Computed values

WSeS in Cm / GFN1-xTB (tight binding) / calculated band gap 1.50 eV; vs experiment: WSeS (P3m1): optical gap = 1.9 eV (film, 1 layer, 0 K, photoluminescence)
tetragonal Ti3Nb2N5 in I4/mmm / PET-OMAD-S (machine-learned potential) / elastic constant C44 111.2 GPa
trigonal EuIn2Bi2(10-10) slab in P-3m1, t_film = 13.9 Å / GGA-PBEsol / largest spin moment on one atom 6.852 μB
monoclinic YLuGe2O7 in C2 / GGA-PBEsol / calculated band gap 3.81 eV
trigonal Cd3Hg3S5Se in P3m1, Al_Hg defect (site 2 of 3), 1 of 9 replaced / DFT-LDA (remark: doubtful: it includes the strain energy of another functional's geometry) / substitution energy -1.30 eV
MgZnO2 in Amm2, Al substituting for Zn, under -0.5% of biaxial strain in the (10-10) plane, 25% Al / PBE+D3 / calculated widest gap near the Fermi level 1.370 eV / calculated gap between filled and empty levels 0.000 eV; vs experiment: Mg0.5Zn0.5O (alloy): band gap = 4.5 eV (film, metastable solid solution)
trigonal TiSnTaS6 in P3m1, neutral V_Ti defect, 36-atom simulation cell / PBE+D3(BJ) / mean outward shift of the defect site's first shell of neighbours 0.014 Å / largest shift of a host atom 0.111 Å
CdI2-type MgI2 in P-3m1, nanosheet, 3-layer slab / PBE+D3(BJ) / ionization energy 6.33 eV
tetragonal ordered AlP0.5Sb0.5 in P-4m2, Sn_Sb defect, 1 of 8 replaced / MACE-MPA-0 (machine-learned potential) / substitution energy 0.77 eV
tetragonal Ba2MoWO8 in I-4 / PET-OMAD-S (machine-learned potential) / elastic constant C44 26.56 GPa / highest zone-centre vibration of the computed cell 910.0 cm⁻¹ / Poisson's ratio (Hill average) 0.320 / longitudinal speed of sound in a polycrystal 4.025 km/s / transverse speed of sound in a polycrystal 2.070 km/s / elastic Debye temperature 271.1 K
monoclinic InGaAlN3 in P21 / DFT-LDA / calculated band gap 1.81 eV
B1 NaF, Co substituting for Na, 1 in 16 / revTPSS / net spin moment of the cell 2.006 μB / largest spin moment on one atom 1.903 μB
Pd2Au3, (100)-oriented film, t_film ≈ 8 Å, surface ∥ parent {211}_cubic, outermost Pd → Ag / GGA-PBE / work function 4.49 eV
orthorhombic ZrGa2(010) slab in Cmmm, t_film = 6.5 Å / vdW-DF-C09 / work function 3.81 eV
rhombohedral ordered Mg0.5Zn0.5Se in R3m, P_Se defect (next to 3 Mg and 1 Zn), 1 of 14 replaced / GGA-PBE (remark: doubtful: the moment doesn't fit the electron count, so bands are partly filled on this k-mesh) / net spin moment of the cell 0.895 μB / largest spin moment on one atom 0.167 μB
Hf5CP2N2 in Cm / r²SCAN / density 11.55 g/cm³ / mean distance to the nearest neighbour 2.281 Å / lattice constant a 10.71 Å / lattice constant b 4.897 Å / lattice constant c 7.594 Å / β of the conventional cell 134.2 °
rhombohedral InAlS3 in R3c / GGA-PBEsol / mean electron effective mass 0.14 m_e
3R-MoS2 in R3m, sheet, 5 layers / HSE06@PBE (remark: doubtful) / electron affinity 4.16 eV; vs experiment: MoS2 (P63/mmc): electron affinity = 4 eV
fcc Ru, Ni_Ru defect, 1 of 27 replaced / r²SCAN / density of states within about 0.4 eV of the Fermi level 0.995 states/eV per atom
hexagonal ZrNbN2(11-20) slab in P-6m2, t_film = 9.2 Å / GGA-PBE / density of states within about 0.2 eV of the Fermi level 0.561 states/eV per atom
Mg4AsBr3Cl2 in P-62m / GGA-PBEsol / shear modulus (Hill average) 10.84 GPa / Young's modulus (Hill average) 29.25 GPa / elastic constant C11 44.17 GPa / elastic constant C12 36.46 GPa / elastic constant C13 12.16 GPa / elastic constant C33 80.53 GPa
La3LuO6 in P3m1, (11-20) surface, 5.8 Å film / GGA-PBE / calculated smallest direct gap 2.564 eV
fcc Au / r²SCAN / Poisson's ratio (Hill average) 0.423 / longitudinal speed of sound in a polycrystal 3.179 km/s / transverse speed of sound in a polycrystal 1.161 km/s / elastic Debye temperature 151.1 K; vs experiment: Poisson's ratio = 0.425 (300 K, fully annealed bulk), longitudinal speed of sound = 3.24 km/s (approximate), transverse speed of sound = 1200 m/s (293 K, hard-drawn), Debye temperature = 165 K (fcc)
orthorhombic ordered Sn0.375Si0.625 in Amm2, Ga_Sn defect (site 2 of 3), 1 of 12 replaced / r²SCAN / calculated gap between filled and empty levels 0.000 eV
triclinic HfSnSe3S in P1 / HSE / calculated band gap 0.33 eV
brucite MgH2O2 in P-3m1, sheet, 5 layers / HSE06@PBE / electron affinity 0.84 eV
La3YO6 in P3m1, (11-20) surface, 5.8 Å film / SevenNet-0+D3(BJ) (machine-learned potential) / surface energy 1.31 J/m2
trigonal InAlPAs in P3m1 / GGA-PBEsol / volume 24.0 Å³/atom
monoclinic ZrSnS4 in C2/m, nanosheet, 1 layer thick / rev-vdW-DF2 / mean distance to the nearest neighbour 2.566 Å / height between the outermost atoms 2.948 Å / lattice constant a 3.660 Å / lattice constant b 6.421 Å
ZrTiN in Cmmm, (010) surface, 7.7 Å film / GGA-PBE / density of states within about 0.2 eV of the Fermi level 1.002 states/eV per atom
ZrVTe3S5 in P1 / GGA-PBEsol / volume 22.0 Å³/atom
monoclinic TiSnS4 in C2/m, nanosheet, 2-layer slab / PBE+rVV10L / work function 6.35 eV